{"formula": "Zr5N2", "sg": "C2/c", "case": "(110) surface", "xc": "DFT-r2SCAN", "vacuum work function [eV]": 3.4}
{"formula": "La2NBr2 (10-14)", "sg": "R-3m", "xc": "r2SCAN+rVV10", "vacuum work function [eV]": 2.3}
{"formula": "CuAuSn", "sg": "I4/mmm", "case": "(114) surface", "xc": "DFT-r2SCAN", "vacuum work function [eV]": 4.6}
{"formula": "Hf3NaTe6 (001)", "sg": "C2/m", "xc": "r2SCAN+rVV10", "vacuum work function [eV]": 2.9}
{"formula": "In3Rh7 (10-2)", "sg": "P21/m", "xc": "DFT-r2SCAN", "vacuum work function [eV]": 4.7}
{"formula": "PrPdHg5", "sg": "P4/mmm", "case": "(001) surface", "xc": "DFT-r2SCAN", "vacuum work function [eV]": 4.0}
{"formula": "A15 trivanadium silicide (210)", "sg": "Pm-3n", "xc": "DFT-r2SCAN", "vacuum work function [eV]": 4.3, "observed": "V3Si (A15 (beta-tungsten structure), Pm-3n): work function = 4.4 eV ((001) face, previous measurement quoted)"}
{"formula": "In2PdLa (021)", "sg": "Cmcm", "xc": "DFT (LDA)", "vacuum work function [eV]": 3.7}
{"formula": "HfSc2N2 (01-15)", "sg": "R-3m", "xc": "DFT-r2SCAN", "vacuum work function [eV]": 3.0}
{"formula": "La2Ir2Ga", "sg": "C2/c", "case": "(010) surface", "xc": "DFT-r2SCAN", "vacuum work function [eV]": 3.1}
{"formula": "TlAgY2 (110)", "sg": "Fm-3m", "xc": "DFT-r2SCAN", "vacuum work function [eV]": 3.6}
{"formula": "Ti2Ge3Si (130)", "sg": "C2221", "xc": "DFT-r2SCAN", "vacuum work function [eV]": 4.2}
{"formula": "NiCo2Ge2 (201)", "sg": "Pmma", "case": "NSP calculation", "xc": "DFT-PBEsol", "vacuum work function [eV]": 4.6}
{"formula": "NiScB2 (001)", "sg": "Pnma", "case": "NSP calculation", "xc": "DFT-r2SCAN", "vacuum work function [eV]": 4.0}
{"formula": "Cu3Au-type Ir3Nb (221)", "xc": "DFT-r2SCAN", "vacuum work function [eV]": 4.7}
{"formula": "NiMn3Hf2 (21-31)", "sg": "R-3m", "xc": "DFT-r2SCAN", "vacuum work function [eV]": 3.8}
{"formula": "SnHfSe (100)", "sg": "P4/nmm", "xc": "DFT-r2SCAN", "vacuum work function [eV]": 4.5}
{"formula": "TaZrC2 (001)", "sg": "I41/amd", "xc": "r2SCAN+rVV10", "vacuum work function [eV]": 3.5}
{"formula": "Pt2CeSi2 (103)", "sg": "P4/nmm", "xc": "DFT-r2SCAN", "vacuum work function [eV]": 4.0}
{"formula": "WGeAs (10-1)", "sg": "C2/m", "xc": "DFT-r2SCAN", "vacuum work function [eV]": 4.9}
{"formula": "Au3Pd (111)", "sg": "I4/mmm", "xc": "RPBE", "vacuum work function [eV]": 4.9}
{"formula": "ZnEuGe (10-12)", "sg": "P63/mmc", "xc": "r2SCAN+rVV10", "vacuum work function [eV]": 3.6}
{"formula": "SnSc3B (310)", "sg": "Pm-3m", "xc": "DFT-r2SCAN", "vacuum work function [eV]": 3.3}
{"formula": "Ce2FeRu3", "sg": "R-3m", "case": "(01-15) surface", "xc": "r2SCAN+rVV10", "vacuum work function [eV]": 3.4}
{"formula": "AlTiZr (11-20)", "sg": "P63/mmc", "xc": "DFT-r2SCAN", "vacuum work function [eV]": 4.3}
{"formula": "InNi2Tb2 (061)", "sg": "Cmmm", "case": "NSP calculation", "xc": "DFT-r2SCAN", "vacuum work function [eV]": 3.4}
{"formula": "Tm3N2 (10-11)", "sg": "P-3m1", "xc": "r2SCAN+D4", "vacuum work function [eV]": 2.9}
{"formula": "AuScLa (001)", "sg": "P4/nmm", "xc": "r2SCAN+rVV10", "vacuum work function [eV]": 2.5}
{"formula": "V2Cr2C3", "sg": "C2/m", "case": "(001) surface", "xc": "DFT-r2SCAN", "vacuum work function [eV]": 4.2}
{"formula": "ZrHf2Ge2 (100)", "sg": "P4/mbm", "xc": "DFT-r2SCAN", "vacuum work function [eV]": 3.7}
{"formula": "Al2BaGe2 (100)", "sg": "Pnma", "xc": "DFT-r2SCAN", "vacuum work function [eV]": 2.5}
{"formula": "ZrB6 (111)", "sg": "Pm-3m", "xc": "DFT-r2SCAN", "vacuum work function [eV]": 4.6}